Simulation summary

formula & space group & case & theory & remark & result & expt. \\
\hline
Mn3CrO6 & P1 & - & r²SCAN+U & the magnetic order is undecided & magnetization M 0.00 μB/atom & - \\
TcFe$_{2}$CoO$_{6}$ & R32, #155 & - & r²SCAN+U & - & maximum atomic magnetic moment μ$_{max}$ 3.89 Bohr magnetons; magnetic polarization J 0.00 T; energy gain of the FM state over the most stable alternative spin configuration -216 meV per magnetic atom & - \\
YOF & R-3m & no spin & HSE06+D3 & - & volume per atom 13.2 Å3/atom & - \\
FeMnF$_{6}$ & C2/c, #15 & - & r²SCAN+U & - & theoretical E$_{g}$ (direct) 1.80 eV & - \\
L12 Ni$_{3}$Ge & - & - & r2SCAN & - & mass density 9.37 g cm⁻³; formation energy ΔE$_{cp}$ relative to the most competing phases -38 meV atom⁻¹; crystal binding energy relative to isolated atoms 4.70 eV atom⁻¹; N(E$_{F}$) 0.53 per eV per atom & - \\
Ta$_{2}$MgSr$_{3}$O$_{9}$ & P-3m1, #164 & - & r2SCAN & - & formation energy per atom -3.31 eV atom⁻¹ & - \\
VF$_{3}$ & R-3c, #167 & - & PBE & - & maximum atomic magnetic moment μ$_{max}$ 1.53 Bohr magnetons; magnetic polarization J 0.43 T; absolute value of the spin polarization at E$_{F}$ 100 %; energy gain of the FM state over the most stable alternative spin configuration 21 meV per magnetic atom & - \\
In$_{5}$IrK & P4/mmm, #123 & - & r2SCAN & - & formation energy per atom -0.18 eV atom⁻¹ & - \\
Zr2AgIn & P4/mmm & - & the RPA on formation and cohesion (on PBEsol's orbitals) & - & atomisation energy per atom within the random phase approximation (RPA) 4.50 eV atom⁻¹ & - \\
Sr2SeIBr & P21/m & - & PBE & - & mass density 3.71 g cm⁻³; formation energy ΔE$_{cp}$ relative to the most competing phases 15 meV atom⁻¹; crystal binding energy relative to isolated atoms 3.69 eV atom⁻¹ & - \\
NaBa2As & R-3m & - & r2SCAN & - & volume per atom 49.5 Å3/atom & - \\
Cu$_{3}$KS$_{2}$ & P-3m1, #164 & - & HSE06 & - & volume per atom 25.0 Å3/atom & Cu3KS2 (C2/m): volume 18.23 Å³/atom (diffraction) \\
double perovskite OsCrCa$_{2}$O$_{6}$ & - & - & PBE & - & theoretical E$_{g}$ (direct) 0.47 eV & - \\
half-Heusler PtYSb & - & - & PBE & - & magnetization M 0.00 μB/atom & - \\
Be$_{2}$NiCo & P4/mmm, #123 & - & r2SCAN & - & formation energy per atom -0.35 eV atom⁻¹ & - \\
AuTlBr$_{3}$ & C2/m, #12 & - & HSE06 & - & theoretical E$_{g}$ 0.92 eV & - \\